Calculated properties

## B3 N1 O10 Pb3 (No. 62), r2SCAN-optimized structure
an optimally tuned hybrid with spin-orbit coupling results
calculated smallest valence-to-conduction band separation at the same k-point: 5.43 eV

## ferroelectric sodium nitrite
HSE06+D3 results
calculated smallest valence-to-conduction band separation at the same k-point: 4.64 eV
lab value: optical gap = 3.22 eV (77 K, optical absorption onset)

## BaHgS2 (Pmc21), on the r2SCAN+rVV10 structure
HISS results
calculated smallest valence-to-conduction band separation at the same k-point: 2.40 eV

## orthorhombic perovskite neodymium scandium oxide
HSEsol results
remark: 4f levels left out
calculated smallest valence-to-conduction band separation at the same k-point: 6.17 eV
lab value: NdScO3 (Pnma): band gap = 5.52 eV (film, ellipsometry)